{"compound": "ZrSnS2Se2", "space_group": "Pmn21", "method": "PET-OMat-S+D3(BJ) (machine-learned potential)", "average volume per atom [Å^3/atom]": 24.1}
{"compound": "Hf3Zr2S4Se6", "space_group": "Cm", "method": "rVV10", "average volume per atom [Å^3/atom]": 24.8}
{"compound": "LaCN2Cl", "space_group": "P21/m", "method": "optPBE-vdW", "average volume per atom [Å^3/atom]": 16.3, "experiment": "volume 15.92 Å³/atom (diffraction)"}
{"compound": "MoRu2Ni2", "space_group": "I4mm", "method": "r2SCAN+rVV10", "average volume per atom [Å^3/atom]": 12.6}
{"compound": "MoTlOI4", "space_group": "C2", "method": "r2SCAN+rVV10", "remark": "not the ground state", "average volume per atom [Å^3/atom]": 32.0}
{"compound": "Ba3MgO", "space_group": "Pm-3m", "method": "SevenNet-0 (machine-learned potential)", "average volume per atom [Å^3/atom]": 36.0}
{"compound": "Zr6FeSn2", "space_group": "P-62m", "method": "r2SCAN meta-GGA", "average volume per atom [Å^3/atom]": 21.4}
{"compound": "Mg3HgSe3Te", "space_group": "Pm", "method": "SCAN+rVV10", "average volume per atom [Å^3/atom]": 28.0}